Comparing methods with experiment: volume

Mn3(SeO3)3·H2O (P-1). Calculations give 14.19 Å³/atom with r2SCAN+U. Measurements give 14.10 Å³/atom (diffraction) and 14.09 Å³/atom (293 K, diffraction).

Ga7Te10 (R32). Calculations give 30.68 Å³/atom with PBEsol, 33.38 Å³/atom with PBE and 32.55 Å³/atom with r2SCAN. Measurements give 31.10 Å³/atom (diffraction).

IrCuB (Fdd2). Calculations give 11.61 Å³/atom with a learned potential, on a structure that the potential relaxed and DFT didn't, by a learned potential, on a structure that it relaxed and DFT didn't. Measurements give 11.74 Å³/atom (diffraction).

Heusler Rh2CuSn (Fm-3m). Calculations give 14.56 Å³/atom with r2SCAN, 15 Å³/atom with PBE and 14.04 Å³/atom with LDA. Measurements give 14.51 Å³/atom (diffraction).

C6H16CoN10O8 (P-1). Calculations give 8.587 Å³/atom with rVV10, 8.543 Å³/atom with HSE06+D3 and 8.673 Å³/atom with PET-OMat-S+D3(BJ) (machine-learned potential). In the lab it is 8.76 Å³/atom (193 K, diffraction).

SiO2 (C2/m). Calculations give 17.12 Å³/atom with BEEF-vdW, 16.78 Å³/atom with r2SCAN+rVV10 and 19.76 Å³/atom with r2SCAN. Measurements give 19.52 Å³/atom (340 K, diffraction).

HgSb4S8 (C2/c). Calculations give 25.41 Å³/atom with r2SCAN, 23.14 Å³/atom with PBEsol and 26.05 Å³/atom with HSE06. Experiment gives 24.23 Å³/atom (diffraction).

C16H12N2O8PtS4 (P-1). Calculations give 11.13 Å³/atom with r2SCAN+D3(BJ), 11.22 Å³/atom with rVV10 and 11 Å³/atom with r2SCAN+rVV10. Measurements give 11.49 Å³/atom (173 K, diffraction).

Rb2Pt3US6 (Fmmm). Calculations give 25.41 Å³/atom with r2SCAN. Measurements give 24.43 Å³/atom (100 K, diffraction).

NaAu2Ga4 (Pnma). Calculations give 19.07 Å³/atom with r2SCAN. In the lab it is 19.05 Å³/atom (293 K, diffraction).

KPb (I41/acd). Calculations give 40.1 Å³/atom with r2SCAN. Measurements give 39.21 Å³/atom (diffraction).

C6H16N2O6P2Pb (C2/c). Calculations give 9.05 Å³/atom with r2SCAN+rVV10. In the lab it is 9.24 Å³/atom (100 K, diffraction).